Computed values

According to GGA-PBEsol, yttrium ruthenium zinc carbide (YRu₂Zn₂C) [P4/mmm] has a formation energy per atom of -0.29 eV atom⁻¹.

According to HISS, intermetallic YCuSn [P6₃mc] has an average DOS within approximately ±0.2 eV of the Fermi level of 0.102 states/eV per atom.

According to GAM, alpha-NaAlO₂ has a median photon energy hν for optical transitions of 11.84 eV.

According to PET-OMat-S (machine-learned potential), ordered Ta₀.₅Nb₀.₅W₀.₅Mo₁.₅ [Pm] has a volume per atom of 16.6 Å^3/atom.

According to WC, intermetallic Nb₅W [Cmmm] has an average DOS within approximately ±0.4 eV of the Fermi level of 1.224 states/eV per atom.

At the GGA-PBEsol level, ordered Zr₀.₅Ti₀.₅WN [Amm2] shows a lowest zone-center optical phonon frequency (negative if imaginary) of -50.53 1/cm.

At the GGA-PBEsol level, TaNi2Ga [P4/mmm] shows a formation energy per atom of -0.34 eV atom⁻¹.

At the PET-OMat-S (machine-learned potential) level, intermetallic ScNb₂Zn₆ [P6/mmm] shows a volume per atom of 16.2 Å^3/atom.

According to PET-OMat-S (machine-learned potential), Fe₆Ni₃SiGe₂ [Imm2] has a formation energy per atom of -0.19 eV atom⁻¹.

According to LDA+U, barium iron tantalum oxide (Ba₂FeTaO₆) [Fm3̄m] (remark: not the ground state) has a total magnetic moment per atom of 0.50 Bohr magnetons per atom.

According to HSE12, intermetallic PtCuAl [P3̄m1] has a calculated energy gap of 0.00 eV.

According to RPA@r2SCAN, LaRhH6 [R-3m] has a formation energy per atom of -0.42 eV atom⁻¹.

According to HSE06 hybrid DFT, intermetallic HfIr₃ [Pm3̄m] has a volume per atom of 15.2 Å^3/atom. In experiments on it, the volume is 15.23 Å³/atom (diffraction).

According to HSE06 hybrid DFT, TaAsSe [Pbcm] has an average DOS within approximately ±0.4 eV of the Fermi level of 0.380 states/eV per atom.

At the r2SCAN meta-GGA level, ordered Sn₀.₄Si₀.₄Ge₀.₂ [R3m] (uniaxially strained by -0.8% along [0001]) shows a volume per atom of 26.2 Å^3/atom.

According to evGW@r2SCAN, TlHfS₂Cl [P2₁/m] has a calculated energy gap of 3.01 eV.